Simulation summary

r²SCAN run on Zn2SSe (space group P-4m2, tetragonal) finished: total energy with respect to the P3m1 structure = -4.04 meV atom⁻¹
DFT-LDA run on HfTi5N6 (space group C2/m), +1.6% biaxial strain in the (010) plane, other dimensions held finished: mean nearest-neighbour (NN) spacing = 2.101 Å, smallest first-neighbour distance of hafnium = 2.174 Å, maximum distance from Hf to its first-shell neighbors = 2.190 Å
CHGNet 0.3.0 (machine-learned potential) run on B1 cadmium(II) telluride finished: longitudinal wave velocity of the polycrystalline aggregate = 2.762 km s⁻¹, transverse wave speed cT in a polycrystalline solid = 0.670 km s⁻¹, Debye temperature (elastic) = 74.26 K; vs experimental value: CdTe (zincblende, F-43m): longitudinal speed of sound 3.35 km/s, transverse speed of sound 1.7 km/s (300 K), Debye temperature 160 K (calorimetric, low-temperature limit)
GGA-PBEsol run on YScInN3 (space group P3m1, trigonal) finished: average electron effective mass = 0.46 m₀
HSE run on CsKMnF4 (space group I4mm, tetragonal) finished: max. atomic spin moment ms = 4.633 μB
GGA-PBE run on HfGeSi2O8 (space group I-4m2), +1.6% biaxial strain in the (001) plane, other dimensions held finished: energy difference ΔE with respect to the unstrained lattice = 6.195 meV atom⁻¹, mean biaxial stress (tension positive) = 5.607 GPa
GFN1-xTB (tight binding) run on GaN (gallium(III) nitride) (space group Fmm2, orthorhombic), external pressure of 1.5 GPa (remark: doubtful: it relaxed to a cell whose proportions differ from the given one's by over 8%) finished: cell volume per atom = 14 Å^3/atom; vs experimental value: GaN (P63mc) at ambient pressure: volume 11.52 Å³/atom (diffraction)
PET-OMat-S (machine-learned potential) run on GaAl2N2P (space group P21, monoclinic) finished: modulus of rigidity (Hill average) = 84.10 GPa, Young's modulus (Voigt–Reuss–Hill average) = 209.0 GPa
GGA-PBEsol run on Ba4HfSnO8 (space group C2/m, monoclinic) (remark: doubtful: it includes the strain energy of another functional's geometry) finished: ΔHf = -2.8 eV atom⁻¹
GGA-PBE run on rhombohedral PbZrO3 (space group R3m) finished: crystal density = 7.638 g cm⁻³, mean nearest-neighbour (NN) spacing = 2.124 Å, length of lattice vector a = 5.935 Å, lattice parameter c = 7.407 Å, avg. NN distance at the Zr site (3 neighbors) = 2.044 Å; vs experimental value: PbZrO3 (Pbam): density 8.3 g/cm³
PET-OMat-S (machine-learned potential) run on orthorhombic lanthanum titanium trioxide (space group Pnma, orthorhombic), (001) in-plane biaxial strain of +0.75% finished: cell volume per atom = 13 Å^3/atom; vs experimental value: unstrained LaTiO3 (Pnma): volume 12.52 Å³/atom (diffraction)
HSE06@PBE run on CdZnSi2O6 (space group R3, rhombohedral) finished: theoretical band gap Eg = 4.8 eV
GGA-PBEsol run on Sn3S2Se (space group P-3m1, trigonal) finished: bulk elastic modulus = 58 GPa
GGA-PBE run on In6PAs5 (space group P3m1, trigonal) finished: ΔHf = -0.2 eV atom⁻¹
GFN1-xTB (tight binding) run on W4SSe7 (space group Pm, monoclinic), (001) in-plane biaxial strain of -1% (remark: doubtful) finished: average electron effective mass = 0.52 m₀
TPSS run on BaLa2Zr (space group P-6m2, hexagonal) (remark: doubtful) finished: mean Fermi velocity ⟨vF⟩ = 2.512 10⁵ m/s
MACE-MPA-0 (machine-learned potential) run on Ir3In (space group Pm-3m, cubic) finished: modulus of rigidity (Hill average) = 98.55 GPa, Young's modulus (Voigt–Reuss–Hill average) = 261.1 GPa, elastic stiffness coefficient c11 = 334.3 GPa, elastic stiffness coefficient c12 = 204.8 GPa, elastic stiffness coefficient c44 = 130.6 GPa, isotropic Poisson ratio (VRH) = 0.325
r2SCAN+D3(BJ) run on AlTaSe4 (space group P-6m2, hexagonal) finished: crystal density = 6.548 g cm⁻³, mean nearest-neighbour (NN) spacing = 2.575 Å, length of lattice vector a = 3.459 Å, lattice parameter c = 12.82 Å, avg. NN distance at the Al site (6 neighbors) = 2.553 Å
GGA-PBEsol run on delafossite copper indium oxide (space group R-3m, rhombohedral), +1.6% (11-20) biaxial strain, out-of-plane dimension fixed finished: energy difference ΔE with respect to the unstrained lattice = 7.225 meV atom⁻¹, mean biaxial stress (tension positive) = 5.405 GPa
GGA-PBE run on cotunnite HfO2 (space group Pnma), -1% biaxial strain in the (010) plane finished: cell volume per atom = 10 Å^3/atom; vs experimental value: unstrained HfO2 (P21/c): volume 11.53 Å³/atom (diffraction)
PET-OMAD-S+D3(BJ) (machine-learned potential) run on MgZnO2 (space group P4/mmm, tetragonal), -0.8% axial strain in the [110] direction finished: energy difference ΔE with respect to the unstrained lattice = 0.443 meV atom⁻¹, σ (uniaxial, tension positive) = -1.907 GPa
GGA-PBEsol run on Sc2AlGaN4 (space group Pmmm, orthorhombic) finished: transverse wave speed cT in a polycrystalline solid = 5.609 km s⁻¹, Debye temperature (elastic) = 851.2 K
DFT-LDA run on PbCuO2 (space group P4/nmm, tetragonal), (001) in-plane biaxial strain of +0.8% finished: electronic density of states near the Fermi level (within about 0.2 eV) = 0.282 states/eV per atom, energy difference ΔE with respect to the unstrained lattice = 1.662 meV atom⁻¹, mean biaxial stress (tension positive) = 2.130 GPa
PET-OMat-S (machine-learned potential) run on SnZnSeTe (space group Pm, monoclinic) (remark: without LO-TO splitting) finished: ω_max(Γ) = 220 cm⁻¹